Simulation summary

PBE gives YGaO3 (space group P3m1) (remark: doubtful) an ε(0) of 13.7.
LDA predicts that AgCu₅Sn₂ (space group Pm) (+0.5% biaxial strain in the (001) plane) has a maximum first-shell bond length around tin of 2.940 Å and a strain perpendicular to the (001) plane of -0.650 %.
PBE predicts that Pt3Ni4 (space group Cm) (no spin) (remark: doubtful) has a density of electronic states g(E) within roughly 0.4 eV on either side of the Fermi level of 1.889 states/eV per atom.
PBEsol gives CrFe₂ (space group Fmmm) a net spin moment of 0.00 Bohr magnetons per atom.
PBE+U predicts that Li₄V₅O₁₂ (space group P3̄) has a net spin moment of 0.24 Bohr magnetons per atom.
PBE predicts that Li₂PtOsO₆ (space group R3̄) (-3% biaxial strain in the (0001) plane) has a density of electronic states g(E) within roughly 0.2 eV on either side of the Fermi level of 0.409 states/eV per atom and a mean in-plane stress (negative in compression) of -6.870 GPa.
MACE-MPA-0+D3(BJ) (machine-learned potential) gives Ga₅P₂As₂Sb (space group R3m) a V/N of 22.8 Å³ per atom.
MACE-MPA-0+D3(BJ) (machine-learned potential) gives 2H-tin disulfide (+1% biaxial strain in the (0001) plane, other dimensions held) an elastic strain energy of 2.554 meV/atom and a mean in-plane stress (negative in compression) of 1.791 GPa.
HSE06 gives PbRuO₃ (space group Pm3̄m) a maximum local spin moment of 1.092 μB.
HSE06@PBE predicts that Sn₇ZnO₈ (space group Pmm2) (-1% biaxial strain in the (001) plane) has a calculated E_g^dir of 1.829 eV.
PBEsol gives WMoGe₂Si₂ (space group Cm) (+1.2% biaxial strain in the (010) plane) a V/N of 14.4 Å³ per atom.
Experimentally, unstrained LaCrGe3 (hexagonal, P63/mmc) has a saturation moment per atom of 0.25 μB. PBE predicts that LaCrGe₃ (space group P6₃/mmc) (-1.5% uniaxial strain along [11-20]) has a net spin moment of 0.26 Bohr magnetons per atom.